[DFT-PBEsol] InAlO3 (Pm-3m, no. 221): formation energy per atom = -1.88 eV per atom
[DFT (LDA)] Bi2O2Se (I4/mmm, no. 139): formation energy per atom = -0.98 eV per atom [experimental value: formation enthalpy -438 kJ/mol (give or take 0.035, at 298 K, from decomposition pressures)]
[RPBE] tetragonal WO3 (P4/ncc) (remark: doubtful: it includes the strain energy of another functional's geometry): formation energy per atom = -2.01 eV per atom [experimental value: WO3 (P21/c): formation enthalpy -842.9 kJ/mol]
[DFT-PBE] Li2H2SbCl (Pm): formation energy per atom = -0.54 eV per atom
[RPBE] VP (Fm-3m) (remark: doubtful): formation energy per atom = -0.46 eV per atom [experimental value: VP (P63/mmc): formation enthalpy -255.2 kJ/mol (298 K)]
[PET-OMat-S+D3(BJ) (machine-learned potential)] SnSi7C8 (Cm): formation energy per atom = -0.12 eV per atom
[PET-OMat-S (machine-learned potential)] Mg2SSe (Ima2, no. 46): formation energy per atom = -1.33 eV per atom
[MACE-MPA-0 (machine-learned potential)] HgCdTe2 (P63mc, no. 186): formation energy per atom = -0.34 eV per atom
[r2SCAN+SOC] CsCl-type PdAl (remark: doubtful: it includes the strain energy of another functional's geometry): formation energy per atom = -0.90 eV per atom [experimental value: PdAl (phase not stated): formation enthalpy -180 kJ/mol]
[r2SCAN+rVV10] V3Hf2Ta3C8 (Pm, no. 6) (remark: doubtful: it includes the strain energy of another functional's geometry): formation energy per atom = -0.73 eV per atom
[MACE-MPA-0 (machine-learned potential)] WSSe (P-6m2, no. 187) (remark: doubtful: it includes the strain energy of another functional's geometry): formation energy per atom = -0.64 eV per atom
[DFT-PBE] PdPt5GeSi5 (Pmm2) (remark: doubtful: it includes the strain energy of another functional's geometry): formation energy per atom = -0.53 eV per atom
[DFT-PBE] Mn3Rh2Al3 (P-6m2): formation energy per atom = -0.33 eV per atom
[SCAN] Zr3TiSe8 (Pmm2, no. 25) (remark: doubtful: it includes the strain energy of another functional's geometry): formation energy per atom = -1.12 eV per atom
[DFT-r2SCAN] HfC (P63mc, no. 186): formation energy per atom = -0.63 eV per atom [experimental value: HfC (B1, Fm-3m): formation enthalpy -230.3 kJ/mol (298 K)]
[DFT-PBEsol] wurtzite GaN (P63mc, no. 186): formation energy per atom = -0.75 eV per atom [experimental value: formation enthalpy -160 kJ/mol, or -0.85 eV/atom]